Computed values

Mg2Cd2S3Se [P3m1] by DD-PBE0 → calculated electronic band gap 2.8 eV
In2Ga2P3As [P-4m2] by PBEsol → calculated electronic band gap 0.6 eV
Ba4SbSe2Br [I4/mmm, tetragonal] by PET-OMAD-S (machine-learned potential) → incompressibility 31 GPa
VZn3Cu2 [P4/mmm] by PBEsol → basal-plane resistivity scaling figure of merit (ρ0λ) 8.321 10⁻¹⁶ Ω m², ρλ along the c-axis 12.75 10⁻¹⁶ Ω m², Poisson's ratio (Voigt–Reuss–Hill average) 0.329, longitudinal wave velocity of the polycrystalline aggregate 5.168 km s⁻¹, polycrystalline shear wave velocity 2.607 km s⁻¹, elastic Debye temperature θD 374.5 K
Rh2BaSb [R-3m, rhombohedral] by MACE-MPA-0 (machine-learned potential) → polycrystalline shear modulus in the Voigt-Reuss-Hill approximation 31.10 GPa, Hill Young's modulus EH 80.25 GPa, elastic tensor component C11 138.0 GPa, elastic tensor component C12 58.19 GPa, elastic tensor component C13 32.07 GPa, elastic tensor component C33 82.07 GPa
Ga2In2AsSb3 [R3m] by MACE-MPA-0 (machine-learned potential) → elastic tensor component C44 17.98 GPa, Poisson's ratio (Voigt–Reuss–Hill average) 0.302, empirical-model Hv 3.099 GPa, longitudinal wave velocity of the polycrystalline aggregate 3.686 km s⁻¹, polycrystalline shear wave velocity 1.964 km s⁻¹, elastic Debye temperature θD 206.7 K
La2STeH2 [P-3m1, trigonal] by HSE06 → average volume per atom 20 A^3/atom
CdGeBr6 [R-3, rhombohedral] by BEEF-vdW → average volume per atom 31 A^3/atom
TaVCN [P31m, trigonal] by r²SCAN → cell parameter a 5.103 Å, c lattice constant 5.673 Å, theoretical density 10.04 g/cm^3, nearest-neighbor distance averaged over all atoms 2.027 Å
TaHfTiGe6 [P2, monoclinic] by LDA (remark: doubtful: it includes the strain energy of another functional's geometry) → heat of formation -0.5 eV/atom
rock-salt scandium monosulphide [Fm-3m, cubic], uniaxially strained by -2.25% along [001], zero transverse strain by M06-SX → calculated electronic band gap 0.0 eV; vs experimental value: unstrained ScS (Fm-3m): band gap = 0 eV (metallic, no gap)
SrBi2ZrO6 [R-3], on the lattice of CaBi2ZrO6 by SCAN+rVV10 → calculated minimum direct energy gap 2.557 eV